Calculated properties

Cu-Zn compound Cu$_{2}$Zn (C2/m) by GGA-PBE → electronic DOS in a window of about ±0.2 eV centered on the Fermi energy 0.276 states/eV per atom
MgTa2O6 (P42/mnm) by PET-OMAD-S (machine-learned potential) → average volume per atom 11.4 Å^3/atom [expt.: volume = 11.38 Å³/atom (diffraction)]